Cl$_6$Na$_2$Pd (space group R$\bar{3}$, No. 148) was studied in SevenNet-0+D3(BJ) (machine-learned potential), where its average volume per atom equals 22.6 Å^3/atom.
an Ag$_3$Mg$_2$Sc$_2$(0001) slab (space group R$\bar{3}$m, No. 166) (14.2 Å slab) was studied in rMS-RPBEl (remark: doubtful: it includes the strain energy of another functional's geometry), where its surface energy equals 0.75 J/m².
Within r2SCAN, a (110)-oriented slab of BiTe$_4$Tl$_5$ (approximately 9 Å thick, indexed in the ordered unit cell, with Ag on the outermost Tl sites) is found to have an EA of 3.78 eV.
A neutral vacancy on the Se sublattice (V$_\text{Se}$) in Ba$_2$CdF$_2$Se$_2$ (space group P$\bar{4}$m2, No. 115) (28-atom simulation cell) was studied in HSE06, where its calculated largest energy gap near the Fermi level equals 1.356 eV and its calculated E$_{LUMO}$ − E$_{HOMO}$ equals 1.356 eV.
Within r2SCAN, a Co$_5$Cr(100) slab (space group C2/m, No. 12) (7.3 Å slab) is found to have a net magnetization of 1.57 Bohr magnetons per atom.
an ordered Cd$_{0.2}$Hg$_{0.8}$Te(100) slab (space group Imm2, No. 44) (6.9 Å slab) was studied in PBEsol (remark: doubtful: the cells may differ in a second way, such as a distortion that only some of them made, so their differences needn't come from the stated change), where its ionization potential (IP) equals 4.94 eV.
A neutral Cl-on-In antisite defect (Cl$_\text{In}$) in Cl$_6$Cu$_2$InTl (space group R$\bar{3}$, No. 148) (40-atom simulation cell, with respect to the elemental phases) was studied in PBEsol, where its defect formation energy equals 4.81 eV.
An I atom occupying a Br lattice site (I$_\text{Br}$) in bromargyrite (AgBr) (1 of 16 replaced) was studied in HSE06, where its calculated largest energy gap near the Fermi level equals 1.962 eV and its calculated E$_{LUMO}$ − E$_{HOMO}$ equals 1.962 eV. Experiment gives undoped AgBr (Fm-3m) a band gap of 2.5 eV (powder, UV-vis diffuse reflectance).
Within PBEsol, a Ti atom occupying a Nb lattice site (Ti$_\text{Nb}$) in FKNb$_2$O$_6$Sr (space group Immm, No. 71) (1 of 8 replaced) (remark: doubtful) is found to have a total magnetization of the cell of 0.298 μB and a maximum atom-resolved spin moment of 0.033 μB.
Within HSE06, a neutral Br vacancy in RbGeFBr2 (space group P21/m) (40-atom cell) (remark: doubtful: the result may have an error that comes from the set-up or the analysis) is found to have a maximum atom-resolved spin moment of 0.124 μB.
A neutral In vacancy (6-fold site) in AuAg4In7 (space group Amm2) (24-atom cell) was studied in r²SCAN+rVV10, where its mean density of states in a window of roughly ±0.4 eV centred on E$_F$ equals 0.359 states/eV per atom.
Within WC, a neutral vacancy on the Cl sublattice (V$_\text{Cl}$) in a sheet of AsClTe (36-atom simulation cell) (remark: doubtful) is found to have an EA of 5.28 eV.
Te substituting for Cd in wurtzite CdSe (space group P63mc) (1 in 18) was studied in TASK, where its calculated largest energy gap near the Fermi level equals 1.372 eV and its calculated E$_{LUMO}$ − E$_{HOMO}$ equals 1.372 eV. As measured, undoped CdSe (P63mc) has a band gap of 1.7 eV (300 K).
A neutral Sc-on-Ba antisite defect (Sc$_\text{Ba}$) (site 1 of 2) in Ba$_3$O$_9$Sc$_2$Ta (space group P$\bar{3}$m1, No. 164) (30-atom simulation cell, with respect to the elemental phases) was studied in TM (remark: doubtful: it includes the strain energy of another functional's geometry), where its defect formation energy equals -1.30 eV.
a CuIn$_4$Pt$_2$(11$\bar{2}$0) slab (space group R$\bar{3}$m, No. 166) (4.3 Å slab) was studied in r2SCAN, where its work function Φ equals 4.25 eV.
The (010) surface of La6SbBi5 (space group C2/m) (20.8 Å film) was studied in r²SCAN+D4 (remark: doubtful: it includes the strain energy of another functional's geometry), where its surface energy equals 1.02 J/m².